DFT (PBEsol) gives delafossite InCuO$_2$ an average electron effective mass of 0.49 m_0.

DFT (PBE) predicts that trigonal GaTaN$_2$ (P3m1) has a computed band-gap energy of 0.0 eV.

MACE-MPA-0 (machine-learned potential) gives fcc Cu (-2.4% (001) biaxial strain) a strain energy per atom of 5.386 meV/atom and an average in-plane stress (σ$_{xx}$ + σ$_{yy}$)/2 (tensile > 0) of -3.280 GPa.

PET-OMat-S (machine-learned potential) predicts that tetragonal Zn$_2$MgTe$_3$ (I$\bar{4}$m2) has a mean atomic volume of 31 Å3/atom.

DFT (PBE) predicts that NbWMo2 (Fm-3m) has a mean density of states in a window of roughly ±0.2 eV centred on E$_F$ of 0.496 states/eV per atom.

DFT (PBEsol) predicts that tetragonal In (I4/mmm) (uniaxial strain ε = +2.4% along [100]) (remark: doubtful: the k-mesh, or the interpolation on it, may be too coarse) has a mean nearest-neighbour distance of 3.272 angstrom and a strain averaged over the two transverse directions of -1.084 %.

HSE03 gives CdZnS2 (R3m) a computed smallest direct gap of 2.304 eV.

GFN1-xTB (tight binding) gives tetragonal Sn$_3$Si$_5$ (P$\bar{4}$m2) a second-order elastic constant C$_{44}$ of 34.00 GPa, a Poisson's ratio ν$_H$ in the Hill approximation of 0.327, a Vickers hardness H$_V$ from an empirical formula of 4.230 GPa, a v$_L$ (polycrystal) of 5.215 km/s, a polycrystalline transverse sound velocity of 2.642 km/s and a Debye temperature derived from elastic moduli of 298.8 K.

DFT (PBEsol) predicts that hexagonal MoP (P$\bar{6}$m2) (under 2 GPa) has a Debye temperature derived from elastic moduli of 610.4 K. When MoP (hexagonal WC-type, P-6m2) at ambient pressure is measured, the Debye temperature is 573 K (single crystal, calorimetric, specific heat).

DFT (PBEsol) predicts that NaCl-type SnAs has an a-axis lattice constant of 5.712 angstrom, a ρ of 6.900 g/cc and a mean nearest-neighbour distance of 2.856 angstrom. In experiments on it, a = 5.681 Å (NaCl type).

PET-MAD-S 1.6 (machine-learned potential) predicts that trigonal Mg$_2$SrN$_2$ (P$\bar{3}$m1) (uniaxial strain ε = +0.8% along [11$\bar{2}$0]) has a strain energy per atom of 0.447 meV/atom and a σ$_{uniaxial}$ (tensile > 0) of 1.272 GPa.

DFT (r2SCAN) predicts that trigonal WHfC (P3m1) has a mean density of states in a window of roughly ±0.2 eV centred on E$_F$ of 0.241 states/eV per atom, an average electron speed at the Fermi level of 2.386 10⁵ m/s, a G$_{VRH}$ of 127.6 GPa, a modulus of elasticity (Hill average) of 326.9 GPa, a second-order elastic constant C$_{11}$ of 437.9 GPa and a second-order elastic constant C$_{12}$ of 162.5 GPa.